First-principles data

Rb-Zn-Bi compound RbZnBi [P-6m2] by PET-OMat-S (machine-learned potential) => formation energy -0.24 eV/atom
Zr2Ga [P63/mmc] by vdW-DF-C09 => formation energy -0.49 eV/atom; vs observed: Zr2Ga (I4/mcm): formation enthalpy = -160 kJ/mol, or -0.553 eV per atom (give or take 0.022, by direct synthesis calorimetry)
sodium silver hafnium selenide (NaAg3HfSe4) [P-43m] by r2SCAN => formation energy -0.81 eV/atom
TaNbPd [P4/nmm] by AM05 => formation energy -0.27 eV/atom
strontium calcium tin oxide (Sr5CaSn2O2) [I4/mmm] by vdW-DF2 => formation energy -1.68 eV/atom
AlNbO4 [P2/c] by vdW-DF2 => formation energy -3.22 eV/atom
LaPdIn2 [Fm-3m] by HSE06 (remark: doubtful: it includes the strain energy of another functional's geometry) => formation energy -0.59 eV/atom
CuYTe2O8 [P-1] by SOGGA => formation energy -1.47 eV/atom
scandium tungsten boride (ScW2B4) [Immm] by HSE06 => formation energy -0.68 eV/atom
Ni-Au-Bi compound NiAuBi3 [P2_1/m] by HSE06 => formation energy -0.04 eV/atom
LiAg2AsSe4 [I-4] by r2SCAN => formation energy -0.35 eV/atom
Ca3SrGe2O8 [Pm] by PBEsol+D3(BJ) => formation energy -2.65 eV/atom
Nb-Pt compound Nb5Pt [Cmmm] by HSE06 => formation energy -0.30 eV/atom
V6PtAl [Pm-3] by HSE06 => formation energy -0.39 eV/atom
Mo-Au-Zn compound MoAuZn [P4mm] by PBEsol => formation energy 0.10 eV/atom
Hf-Ru-In compound HfRu2In [P4/mmm] by PET-OMat-S (machine-learned potential) => formation energy -0.41 eV/atom